InB₃Sb₂As₂ in No. 38
functional: SevenNet-0 (machine-learned potential)
remark: without LO-TO splitting
highest optical phonon frequency at Γ: 581 cm-1

CuHg2GaTeS3 in P1
functional: DFT (r2SCAN)
remark: without LO-TO splitting
highest optical phonon frequency at Γ: 326 cm-1

AgNCO in No. 63
functional: MACE-MPA-0+D3(BJ) (machine-learned potential)
remark: without LO-TO splitting
highest optical phonon frequency at Γ: 2036 cm-1

Cd₂Zr₃O₈ in No. 12
functional: DFT (r2SCAN)
remark: without LO-TO splitting
highest optical phonon frequency at Γ: 658 cm-1

Zr₅Al in No. 65, on the lattice of Zr5In
functional: hybrid DFT (HSE06)
remark: without LO-TO splitting
highest optical phonon frequency at Γ: 228 cm-1

Pd₂CuSn₄ in No. 166, at 2 GPa
functional: DFT-PBEsol
remark: without LO-TO splitting
highest optical phonon frequency at Γ: 233 cm-1

PdCu in No. 123, on the lattice of AuCu
functional: N12
remark: without LO-TO splitting
highest optical phonon frequency at Γ: 190 cm-1

LaCuO₃ in No. 167, +1.2% uniaxial strain along [11-20]
functional: MACE-MPA-0 (machine-learned potential)
remark: without LO-TO splitting
highest optical phonon frequency at Γ: 498 cm-1

Fe₆AlGaSi₄ in No. 139, +3% uniaxial strain along [001]
functional: DFT-PBEsol
remark: without LO-TO splitting
highest optical phonon frequency at Γ: 415 cm-1

TiNbVW in No. 216
functional: PET-OMAD-S (machine-learned potential)
remark: without LO-TO splitting
highest optical phonon frequency at Γ: 261 cm-1

ZrTiO₄ in No. 5
functional: DFT-PBEsol
remark: without LO-TO splitting
highest optical phonon frequency at Γ: 654 cm-1
experiment: ZrTiO4 (alloy, Pbcn): highest zone-centre phonon 799 cm⁻¹ (Raman spectroscopy)

W₅Ag in No. 65, -2% biaxial strain in the (001) plane
functional: DFT (r2SCAN)
remark: without LO-TO splitting
highest optical phonon frequency at Γ: 207 cm-1